formula; symmetry; case; experiment; method; result
orthorhombic Sc₂Al₃N₅; Imm2; -; -; optB86b-vdW; "calculated widest DOS gap near the Fermi level E_F 2.680 eV; calculated E_gap (HOMO-LUMO) 2.680 eV"
sillimanite (Al₂SiO₅); -; C dopant on an O site (CO) (next to 1 Al and 1 Si), 1 in 20; undoped Al2SiO5 (Pnma): band gap 9.1 eV (single crystal, XPS valence edge plus core-level electron energy loss onset); DFT-HSE06; "calculated widest DOS gap near the Fermi level E_F 3.230 eV; calculated E_gap (HOMO-LUMO) 3.230 eV; total magnetization of the cell 2 μB; largest atomic spin magnetic moment 0.954 μB"
monoclinic HfVO₄; C2/m; Al dopant on a vanadium site (Al(V)), 1 in 6; -; B3LYP; "calculated widest DOS gap near the Fermi level E_F 2.723 eV; calculated E_gap (HOMO-LUMO) 2.723 eV; total magnetization of the cell 4 μB; largest atomic spin magnetic moment 0.782 μB"
orthorhombic InGa₂AlSb₄; Amm2; neutral antisite Al on the Ga sublattice (AlGa), 32-atom cell; -; DSH+SOC; "calculated widest DOS gap near the Fermi level E_F 0.675 eV; calculated E_gap (HOMO-LUMO) 0.675 eV"
beta-LiAlH₄; -; -; -; PBEsol+D3(BJ); "calculated widest DOS gap near the Fermi level E_F 3.341 eV; calculated E_gap (HOMO-LUMO) 3.341 eV"
Mg3BN3; P4/mmm; -; -; HSE12s; "calculated widest DOS gap near the Fermi level E_F 1.234 eV; calculated E_gap (HOMO-LUMO) 1.234 eV"
BaO6Br2; C2/c; -; -; DFT-HSE06; "calculated widest DOS gap near the Fermi level E_F 5.997 eV; calculated E_gap (HOMO-LUMO) 5.997 eV"
rhombohedral GaS; R-3m; Zr dopant on a Ga site (ZrGa), 1 in 14; GaS (3-layer polytype, R-3m): band gap 2.55 eV (film, room-temperature photoluminescence); r2SCAN+D3(BJ); "calculated widest DOS gap near the Fermi level E_F 0.919 eV; calculated E_gap (HOMO-LUMO) 0.000 eV"